Calculated properties

PBE+D3(BJ) predicts that As on the S site (next to 3 Ti) in TiSnS4 (space group P-3m1, no. 164) (6.25% As doping) has a lattice constant a of 3.543 Å, a c lattice constant of 11.09 Å, a mean distance between the dopant and its 3 nearest neighbours of 2.591 Å and a relative variation of the volume per atom of -1.378 %.

As measured, NbNi3 (Pmmn) has a = 4.25, b = 5.11, c = 4.54 Å (diffraction, on the paper's own axes). r²SCAN gives delta-NbNi3 a lattice constant a of 4.217 Å, a lattice parameter b of 5.063 Å, a c lattice constant of 4.511 Å, a D_calc of 9.276 g/cm³, an average nearest-neighbor distance ⟨dNN⟩ of 2.503 Å and a minimum nearest-neighbour distance of 2.492 Å.

GGA-PBE predicts that a (110)-oriented surface of Cs2Ni3Se4 (space group Fmmm, no. 69) (5.4 Å thick film) has an EA of 2.87 eV.

GGA-PBEsol predicts that Sb substituting for Ge in GeSiO4 (space group Cmmm) (1 in 4) has a computed widest band gap in the vicinity of the Fermi level of 1.823 eV and a computed energy of the lowest unoccupied state relative to the highest occupied state of 0.000 eV.